When AlScCu2Cl8 (C2) is calculated with PBEsol+D3(BJ)-ATM, the transverse speed of sound in a polycrystal is 1.675 km/s and the elastic Debye temperature is 195.7 K.
We ran rVV10 on AuSbS2 (Pnma) and found that its calculated smallest direct gap is 0.607 eV.
We ran PBEsol on Ga4NP3 (Pmm2) and found that its density of states within about 0.2 eV of the Fermi level is 0.015 states/eV per atom.
When Zn5S2SeTe2 (Cm) (under biaxial strain of +1% in the (001) plane) is calculated with HSE06 (remark: without LO-TO splitting), the highest zone-center phonon frequency is 302 cm-1.
We ran MS-B86bl on MoV2TiO6 (R3) (under biaxial strain of -1.2% in the (11-20) plane) (remark: doubtful) and found that its largest spin moment on one atom is 2.047 μB.
We ran HSE06 on PbCdLa2O4Br2 (Amm2) (remark: doubtful: it includes the strain energy of another functional's geometry) and found that its energy of mixing from LaPbO2Br and LaCdO2Br in the I4mm structure is -3.005 meV/atom.
When Ti4C (Pm-3m) is calculated with PBEsol, the volume is 14.6 Å³/atom.
When BiAsSeTe2 (P2/m) is calculated with LDA (remark: doubtful: the gap is so narrow that the bands may be crossed or inverted), the calculated band gap is 0.14 eV.
As measured, MoTe2 (P63/mmc) has a highest zone-centre phonon of 290 cm⁻¹ (micro-Raman). We ran rVV10 on MoTe2 (P-6m2) (remark: without LO-TO splitting) and found that its highest zone-center phonon frequency is 270 cm-1.
We ran LDA on AlV2 (Cmcm) and found that its density of states within about 0.2 eV of the Fermi level is 0.918 states/eV per atom.
We ran HSE06 on Li2CaOTe (P4/mmm) (on the lattice of Li2CaOSe) and found that its mean distance to the nearest neighbour is 2.266 Å and its mean distance from the Te site to its 12 nearest neighbours is 3.018 Å.
We ran HSE06+BSE on AlScN2 (R-3m) and found that its refractive index at 589 nm with excitons is 2.840.
We ran r2SCAN+SOC on Ga2InSc3N6 (P3m1) and found that its hole mass (harmonic mean over directions) is 0.516 m_e.
Measurements on unstrained SnZnCu2S4 (I-4) find a volume of 20.02 Å³/atom (293 K, diffraction). We ran r2SCAN on stannite-type SnZnCu2S4 (ε_[100] = +1.5%, uniaxial) and found that its volume is 19.9 Å³/atom.
When ZnCa2Sr (P4/mmm) is calculated with PET-OMat-S (machine-learned potential), the bulk modulus is 19 GPa.
We ran B1WC on LuSbO4 (P21/c) and found that its calculated band gap is 3.59 eV.